CaBe2N2 (I4/mcm): theory against experiment

Lattice constant a
- expt.: 5.561 Å (diffraction)
- calculated, DFT (r2SCAN): 5.534 Å
- calculated, hybrid DFT (HSE06): 5.524 Å
- calculated, DFT-PBEsol: 5.54 Å

Lattice constant c
- expt.: 6.88 Å (diffraction)
- calculated, hybrid DFT (HSE06): 6.856 Å
- calculated, DFT (r2SCAN): 6.843 Å
- calculated, DFT-PBEsol: 6.741 Å

Volume
- expt.: 10.64 Å³/atom (diffraction)
- calculated, r2SCANh: 10.43 Å³/atom
- calculated, mBEEF: 10.69 Å³/atom
- calculated, PET-OMAD-S (machine-learned potential): 10.29 Å³/atom
- calculated, DFT (r2SCAN): 10.48 Å³/atom
- calculated, DFT (LDA): 10.02 Å³/atom
- calculated, PET-OMat-S+D3(BJ) (machine-learned potential): 10.14 Å³/atom
- calculated, LAK: 10.6 Å³/atom
- calculated, DFT-PBE: 10.68 Å³/atom
- calculated, hybrid DFT (HSE06): 10.46 Å³/atom
- calculated, DFT-PBEsol: 10.31 Å³/atom
- calculated, HSEsol: 10.21 Å³/atom
- calculated, r2SCAN+D4: 10.37 Å³/atom
- calculated, rev-vdW-DF2: 10.44 Å³/atom
- calculated, r2SCAN+rVV10: 10.38 Å³/atom